GGA-PBEsol gives Ga4PN3 (P-43m) a calculated Vickers hardness (empirical relation) of 12.21 GPa, a polycrystalline longitudinal sound velocity of 6.817 km/s, a polycrystalline transverse sound velocity of 3.841 km/s and an elastic Debye temperature θ_D of 536.5 K. GGA-PBE predicts that wurtzite CdS ((0001) biaxial strain, ε = +0.8%) has a lowest zone-center optical phonon frequency (negative if imaginary) of 43.72 cm^-1. HSE06 gives Cu2CdSnTe4 (I-42m) a calculated electronic band gap of 0.62 eV. PET-MAD-S 1.6 (machine-learned potential) predicts that VNb2CN2 (C2) has a V/N of 10.4 Å³ per atom. GGA-PBEsol gives InGa2AlO6 (R3) ((0001) biaxial strain, ε = -1.2%) (remark: without LO-TO splitting) an ω_max(Γ) of 678 cm^-1. MACE-MPA-0 (machine-learned potential) predicts that SrCaTi2O6 (I-42m) (under +4.5% shear between [100] and [001]) has a total energy per atom referenced to zero strain of 4.411 meV atom⁻¹ and a σ_shear of 4.323 GPa. LDA gives Mg2TiGeO6 (R3) (+1.6% axial strain along [0001] at fixed cross-section) a direction-averaged hole mass m_h (harmonic mean) of 1.456 m₀. MEAM (force field) predicts that CaMg (Pm-3m) has an energy difference ΔE with respect to the R-3m ordered configuration of -85.78 meV atom⁻¹. rev-vdW-DF2 gives CuIn4GaS8 (F-43m) (+2% biaxial strain in the (111) plane) a D(E) averaged from about 0.4 eV below to about 0.4 eV above E_F of 0.099 states/eV per atom. vdW-DF-cx predicts that Ca2O (R-3m) (lattice fixed to that of Ca2N) has a lowest zone-center optical phonon frequency (negative if imaginary) of 105.5 cm^-1. Experiment gives SrSnO3 (Pnma) a volume of 13.13 Å³/atom (diffraction). PET-OMAD-S (machine-learned potential) gives cubic SrSnO3 a V/N of 13.4 Å³ per atom. Measurements on Pb0.6Ge0.4Se (alloy, Fm-3m) at ambient pressure find a band gap of 0.4 eV (295 K, optical absorption edge). GGA-PBE predicts that Pb3Ge2Se5 (R-3m) (P = 1.5 GPa) has a calculated minimum vertical band gap of 0.165 eV. revTPSS gives CuIn (Imma) (remark: doubtful: it includes the strain energy of another functional's geometry) an E_f of 0.11 eV/atom. SevenNet-0 (machine-learned potential) gives LiSrLaSn3O9 (P3m1) a V/N of 13.7 Å³ per atom. HSE06 predicts that MgB2H8 (P-3m1) has a calculated electronic band gap of 6.15 eV. GGA-PBE predicts that CaCO3 (Pnma) (remark: doubtful) has a direction-averaged hole mass m_h (harmonic mean) of 2.870 m₀. r²SCAN predicts that GaSc5N6 (P-6m2) has an effective mass of electrons of 0.56 m₀. GGA-PBE gives NbTiN (Pmn21) an E_f of -1.14 eV/atom. mBJ predicts that ordered HfS1.5Se0.5 (P3m1) (P = 8 GPa) has a calculated electronic band gap of 0.59 eV. When YSe (Fm-3m) at ambient pressure is measured, the volume is 23.19 Å³/atom (diffraction). vdW-DF-cx predicts that rock-salt YSe (Fm-3m) (P = 2 GPa) has a V/N of 22.9 Å³ per atom. rev-vdW-DF2 predicts that TiTaS4 (P-6m2) (P = 0.5 GPa) has a lattice parameter a of 3.316 Å, a lattice parameter c of 11.96 Å, a calculated density of 5.206 g/cm³, a mean nearest-neighbour (NN) spacing of 2.455 Å and a Ti-site bond length averaged over the 6 nearest neighbours of 2.435 Å. GGA-PBE predicts that ordered Mg0.5Zn0.5O (R-3m) (+4.5% axial strain along [0001] at fixed cross-section) has a lowest zone-center optical phonon frequency (negative if imaginary) of 120.2 cm^-1 and an average electronic part of the relative permittivity of 4.206. GGA-PBE gives LuIr3B2 (P6/mmm) (remark: doubtful) a D(E) averaged from about 0.2 eV below to about 0.2 eV above E_F of 0.323 states/eV per atom. GGA-PBEsol gives KLaSn2O6 (P4/mmm) an effective mass of electrons of 0.21 m₀. TPSS gives ZnPbSSe (P3m1) (remark: doubtful) a direction-averaged hole mass m_h (harmonic mean) of 0.600 m₀. GGA-PBEsol predicts that a sheet of WMoSe4 (+1% biaxial strain in its plane) has a CBM depth below vacuum of 3.81 eV. LDA predicts that WSnTe4 (P3m1) (remark: doubtful: it includes the strain energy of another functional's geometry) has an E_f of 0.12 eV/atom. GGA-PBE predicts that Li6O2ClBr (P4/mmm) (under uniaxial strain of +1.2% in the [001] direction) has a lowest zone-center optical phonon frequency (negative if imaginary) of 105.8 cm^-1, an average electronic part of the relative permittivity of 3.377, a zero-frequency electronic refractive index (directional average) of 1.838 and an optical anisotropy Δn (n_e − n_o) of 0.000. HSE06@PBE predicts that Ag2Ge2O3 (R-3m) (at 4.5 GPa) has a calculated electronic band gap of 2.16 eV. GGA-PBEsol gives NbTe (P63/mmc) a V/N of 22.8 Å³ per atom. GGA-PBE predicts that WTeMo2O12 (I4mm) ((001) biaxial strain, ε = +3%) has a total energy per atom referenced to zero strain of 37.30 meV atom⁻¹ and an average in-plane stress (tensile positive) of 13.63 GPa. RPBE predicts that Pb2ZnSTe2 (P3m1) has an effective mass of electrons of 0.26 m₀.